Simulation summary

According to PBE, cubic Mn$_3$Ga (space group Fm$\bar{3}$m, No. 225) ((001) biaxial strain, ε = -0.5%) (remark: not the ground state; doubtful) has a mean density of states in a window of roughly ±0.2 eV centred on E$_F$ of 1.069 states/eV per atom and a spin polarization around the Fermi energy of -26.80 %. In experiments on unstrained NbAs (I41md), the band gap is 0 eV (a metal, no gap). At the r²SCAN level, NbAs (space group I4$_1$md, No. 109) ((100)-plane biaxial strain: +3%, cell clamped out of plane) shows a computed band-gap energy of 0.00 eV. According to r2SCAN+D3(BJ), InGaSe2 (space group R3m) (+4.5% uniaxial strain along [1-100], other dimensions held) has an E$_{strained}$ − E$_{unstrained}$ of 12.83 meV/atom and an applied uniaxial stress (σ > 0 for tension) of 3.353 GPa. According to LDA, Hf$_3$Nb$_2$N$_5$ (space group R$\bar{3}$m, No. 166) (under an applied pressure of 3 GPa) has an average volume per atom of 10.7 Å³/atom. According to PBEsol, Cr3RuAs4 (space group P2/m) has a mean density of states in a window of roughly ±0.2 eV centred on E$_F$ of 0.623 states/eV per atom, a spin polarization around the Fermi energy of 10.77 % and a maximum local spin moment of 2.602 μ_B. According to PBE, Co$_2$Ag$_2$Al$_3$ (space group Cm, No. 8) (uniaxial strain ε = -1% along [001]) has a lattice constant a of 11.49 Å, a cell length b of 2.855 Å, a lattice constant c of 6.742 Å, a mass per unit volume of 6.707 g/cc, a mean nearest-neighbour (NN) spacing of 2.481 Å and a minimum distance from Ag to its nearest neighbors of 2.614 Å. At the PBE+U level, KMnB$_3$O$_6$ (space group P$\bar{1}$, No. 2) shows a maximum local spin moment of 4.610 μ_B. According to SevenNet-l3i5 (machine-learned potential), Sc$_2$ZnO$_4$ (space group R3m, No. 160) has a softest optical mode frequency at q = 0 (negative if unstable) of 91.08 cm^-1. According to r²SCAN, BaPbFeBiO$_6$ (space group F$\bar{4}$3m, No. 216) (AFM, alternating (111) planes) (remark: doubtful: the cells may differ in a second way, such as a distortion that only some of them made, so their differences needn't come from the stated change) has a computed band-gap energy of 0.24 eV. At the AM05 level, Na4SSe (space group P4/mmm) (-2% biaxial strain in the (001) plane) shows an effective mass of electrons of 0.27 m₀. According to r2SCAN+SOC, LiAu2Sb2 (space group I4/mmm) has a mean density of states in a window of roughly ±0.2 eV centred on E$_F$ of 0.250 states/eV per atom. According to PBE+D3(BJ), Mg$_2$Zn$_3$O$_5$ (space group Imm2, No. 44) (uniaxially strained by +2% along [100], zero transverse strain) (remark: doubtful) has a hole conductivity effective mass (directional harmonic mean) of 1.275 m₀.